How well do first-principles methods describe Cs8ZrMo6O24 (C2/m)?

### Volume
| source | value | notes |
|---|---|---|
| expt. | 20.17 Å³/atom | diffraction |
| r²SCAN | 20.55 Å³/atom | calculated |